First-principles data

Compound	Symmetry	System	Functional	Remark	Result	observed
rock-salt cadmium sulfide	Fm3̄m	-	MACE-MPA-0+D3(BJ) (machine-learned potential)	-	volume 20 Å3/atom	CdS (F-43m): volume = 24.81 Å³/atom (diffraction)
Zr₂Ni	I4/mcm	under 3 GPa pressure	LDA (VWN)	-	DOS within ~0.2 eV of E_F 1.001 states/eV per atom	-
theta-Al2Cu	I4/mcm	at 3 GPa	DFT (PBEsol)	-	DOS within ~0.2 eV of E_F 0.331 states/eV per atom; polycrystalline shear modulus in the Voigt-Reuss-Hill approximation 46.87 GPa; Young's modulus E in the Hill approximation 124.6 GPa; elastic stiffness c11 199.2 GPa; elastic stiffness c12 90.42 GPa; elastic stiffness c13 75.26 GPa	Al2Cu (I4/mcm) at ambient pressure: shear modulus = 41.4 GPa (4.2 K, ultrasonic pulse-echo); Al2Cu (body-centred tetragonal, I4/mcm) at ambient pressure: Young's modulus = 105 GPa
alpha-lithium aluminate	-	uniaxially strained by -4.5% along [0001], zero transverse strain	rigid-ion Morse (force field)	without LO-TO splitting	highest optical phonon frequency at Γ 893 cm^-1	-